Computed values

At the DFT (PBEsol) level, MnRuGa2 (P4/mmm) shows a formation energy of -0.20 eV per atom. Measurements on Ni (Fm-3m) find a volume of 10.94 Å³/atom (diffraction). According to DFT (PBE), Ni (ferromagnetic) has a volume of 10.9 Å³ per atom. As measured, Mo (Im-3m) has a bulk modulus of 267 GPa. According to DFT (PBE), Mo has a bulk modulus of 257 GPa. At the DFT (r2SCAN) level, Ag2Mn2Ge2O7 (Ama2) shows a magnetic moment of 0.00 μB per atom.